First-principles data

CuPt-ordered Ga₂PAs by MS2 => mean atomic volume 21 Å^3/atom
In₅AlP₆ (P-4m2), uniaxially strained by -2.4% along [001] by GFN1-xTB (tight binding) => energy relative to the unstrained structure 2.050 meV/atom, tension-positive uniaxial stress -1.040 GPa
Ba₂FeNbO₆ (P4/mmm), +1.6% biaxial strain in (110), no Poisson relaxation by LAK => electronic density of states near the Fermi level (within about 0.2 eV) 0.094 states/eV per atom, spin polarization near E_F -39.56 %, maximum site-projected spin moment 4.103 μ_B
NiCu2Al2 (R3m), on the lattice of AgCu2Al2 by PBEsol => c-axis resistivity scaling figure of merit (ρ_0λ) 12.86 10⁻¹⁶ Ω m²
Sc3InN4 (C2/m) by rSCAN (remark: doubtful: it includes the strain energy of another functional's geometry) => heat of formation -1.6 eV atom⁻¹
ScAl3N4 (P3m1) by HSE06 => calculated VBM–CBM gap 4.3 eV
B2 ScRu (Pm-3m), uniaxially strained by -3% along [110] by SevenNet-l3i5 (machine-learned potential) => energy relative to the unstrained structure 4.808 meV/atom, tension-positive uniaxial stress -3.034 GPa
Ba₂TiSnO₆ (P4/mmm), (110) biaxial strain, ε = -3% by PBEsol => calculated VBM–CBM gap 1.9 eV
In3GaSe3S, sheet, +1.5% biaxial strain in its plane by r2SCAN => average electron effective mass 0.22 mₑ
CaSn₃O₄ (Cm), under 2 GPa by PBEsol => average electron effective mass 0.39 mₑ
alpha-quartz SiO₂ by revPBE (remark: without LO-TO splitting) => highest-frequency Γ mode without LO–TO splitting 1103 cm⁻¹ [expt.: highest zone-centre phonon = 1157 cm⁻¹ (1.5 K, infrared reflectivity fit)]
ZrTa₂C₃ (P-3m1), +2.4% uniaxial deformation along [0001], cell otherwise fixed by PBEsol => calculated VBM–CBM gap 0.0 eV
RhNiCu (I4mm), (001) biaxial strain, ε = +1% by PBE => mean atomic volume 13 Å^3/atom
GeTe (F-43m) by LDA => mean atomic volume 35 Å^3/atom [expt.: GeTe (Fm-3m): volume = 26.81 Å³/atom (diffraction)]
Ge₃Si (R3m) by GFN1-xTB (tight binding) => mean atomic volume 24 Å^3/atom
CoCu₂Al₂ (R3m), (0001) biaxial strain, ε = +2% by PBE => cell length a 2.768 angstrom, unit-cell edge length c 30.55 angstrom, volumetric mass density 5.898 g/cm³, mean NN distance 2.508 angstrom, min. Co–1NN distance 2.437 angstrom, longest Co bond length in the first coordination shell 2.768 angstrom
LiAuF₆ (R-3), (0001) biaxial strain, ε = +1.6% by LDA (remark: without LO-TO splitting) => highest-frequency Γ mode without LO–TO splitting 619 cm⁻¹
Ga₃PAs₂ (Imm2) by PBEsol => mean atomic volume 22 Å^3/atom
Bi₃Sb (Cm) by optB88-vdW (remark: doubtful) => electronic density of states near the Fermi level (within about 0.2 eV) 0.087 states/eV per atom
PdNiIn₃ (P3m1), uniaxially strained by +0.75% along [11-20] by PBE => electronic density of states near the Fermi level (within about 0.2 eV) 0.332 states/eV per atom, energy relative to the unstrained structure 0.346 meV/atom, tension-positive uniaxial stress 0.701 GPa
Cu (Fm-3m) by AM05 => incompressibility 174 GPa [expt.: bulk modulus = 137.8 GPa]
white tin (Sn) by PET-MAD-S 1.6 (machine-learned potential) (remark: without LO-TO splitting) => highest-frequency Γ mode without LO–TO splitting 116 cm⁻¹ [expt.: highest zone-centre phonon = 125.1 cm⁻¹ (beta-Sn, body-centred tetragonal, 300 K, Raman scattering)]
NaBiSn2O6 (C2/m) by MACE-MPA-0 (machine-learned potential) => modulus of rigidity (Hill average) 27.57 GPa, E_VRH 69.40 GPa, ν_H 0.259, aggregate compressional wave velocity V_P 3.907 km/s, polycrystalline transverse sound velocity 2.229 km/s, θ_D from elastic constants 287.3 K
ScCrO₃ (R3c), AFM, alternating (0001) planes by PBE => mean atomic volume 11 Å^3/atom